PBE+D3(BJ) run on 1T-titanium(IV) selenide, -0.5% biaxial strain in the (0001) plane finished: average volume per atom = 20.3 Å³ per atom [observed: unstrained TiSe2 (P-3m1): volume 21.80 Å³/atom (diffraction)]